We ran DFT-PBEsol on ZnInNO (Pmc21) and found that its cell volume per atom is 13.6 Å³/atom. When N substituting for S in Y2TeS (P63/mmc) (1 in 8) is calculated with rVV10, the density of states N(E) averaged over approximately E_F ± 0.4 eV is 0.323 states/eV per atom. When Au3Cu (Pm-3m) is calculated with LDA (VWN), the density of states N(E) averaged over approximately E_F ± 0.4 eV is 0.298 states/eV per atom. When a (100)-cut slab of YInGaN3 (approximately 11 Å thick, indexed in the ordered unit cell, with As on the outermost N sites) is calculated with AM05, the workfunction is 5.18 eV. We ran DFT-r2SCAN on Ti2Al (Pnma) and found that its computed VBM–CBM gap is 0.00 eV. When neutral V(H) (next to 1 P) in K2H6CoP2O8 (C2/m) (cell size N_atoms = 38) is calculated with DFT-PBEsol, the net spin magnetization integrated over the cell is 5 μB and the highest spin moment of any atom is 2.466 μB. When GaGe2Sb (I-42d) is calculated with PET-OMat-S (machine-learned potential), the G_VRH is 27.87 GPa, the Hill-averaged Young's modulus is 69.38 GPa, the elastic stiffness c11 is 70.60 GPa, the elastic stiffness c12 is 32.25 GPa, the elastic stiffness c13 is 32.48 GPa and the elastic stiffness c33 is 71.87 GPa. When the (110) surface of HfPd4Zn5 (P4/mmm) (8.7 Å film) is calculated with WC, the density of states N(E) averaged over approximately E_F ± 0.2 eV is 0.494 states/eV per atom. We ran DD-r2SCANH on ZnTe (R-3m) and found that its computed widest gap in the density of states around E_F is 2.005 eV and its computed energy separation between the highest filled and lowest empty states is 2.005 eV. Measurements on ZnTe (phase not stated) find a band gap of 2.25 eV (direct, mainly room-temperature values). When neutral V(Ag) (12-fold site) in Ag6Sn5 (C2/m) (33-atom cell, Ag-rich growth conditions) is calculated with DFT-HSE06 (remark: doubtful: it includes the strain energy of another functional's geometry), the formation enthalpy is 0.65 eV. We ran vdW-DF3-opt2 on the (110) TaMoNiAl surface (F-43m) (8.7 Å thick film) (remark: doubtful: it includes the strain energy of another functional's geometry) and found that its specific surface energy is 2.34 J/m². We ran DFT-PBEsol on Ra2SH2 (I4/mmm) and found that its G_VRH is 16.36 GPa, its Hill-averaged Young's modulus is 42.91 GPa, its elastic stiffness c11 is 75.73 GPa, its elastic stiffness c12 is 14.27 GPa, its elastic stiffness c13 is 21.26 GPa and its elastic stiffness c33 is 77.09 GPa. When Li4BaAs2 (R-3m) is calculated with SevenNet-l3i5 (machine-learned potential), the cell volume per atom is 20.8 Å³/atom. We ran DFT-HSE06 on Fe7PtNi6 (P4/mmm) (remark: doubtful: it relaxed to a cell whose proportions differ from the given one's by over 8%) and found that its bulk modulus B is 170 GPa. We ran DFT-r2SCAN on a neutral Al-on-Zr antisite (next to 8 In and 4 Zr) in Zr3In2Al (P4/mmm) (24-atom cell, from the pure elements) and found that its formation enthalpy is 0.70 eV. We ran DFT-HSE06 on neutral B(i) in RuIr6Ga (P4/mmm) (vs. pure elements, 32 atoms/cell) (remark: doubtful: it includes the strain energy of another functional's geometry) and found that its formation enthalpy is -0.23 eV. We ran DFT-PBEsol on MgCd2STe2 (Cm) and found that its formation enthalpy is -0.62 eV atom⁻¹. When a neutral P-on-In antisite in Pt4InP (P4/mmm) (24-atom cell, from the pure elements) is calculated with LAK (remark: doubtful: it includes the strain energy of another functional's geometry), the formation enthalpy is 1.30 eV. We ran optPBE-vdW on TiS2 (P63mc) and found that its formation enthalpy is -1.48 eV atom⁻¹. As measured, TiS2 (P-3m1) has a formation enthalpy of -407 kJ/mol, or -1.406 eV/atom (powder, thermochemical tables of Kubaschewski et al.). We ran DFT-HSE06 on Zr2CoPt (Pmc21) and found that its cell volume per atom is 17.5 Å³/atom. When the (110) IrCoGe2 surface (Fm-3m) (6.3 Å thick film) is calculated with DFT-PBEsol, the magnetic moment per atom is 0.09 μ_B/atom. When Mo(Sn) in SnS2 (Fd-3m) (1-in-16 replacement) is calculated with DFT-r2SCAN, the net spin magnetization integrated over the cell is 2 μB and the highest spin moment of any atom is 1.454 μB. We ran r2SCAN+SOC on Sb(Ge) (8-fold site) in Pd25Ge9 (P-3) (1-in-9 replacement) and found that its substitution energy is 0.29 eV. When the (100) Rb2CuAuCl6 surface (I4/mmm) (14.0 Å thick film) is calculated with DFT-PBEsol, the specific surface energy is 0.13 J/m².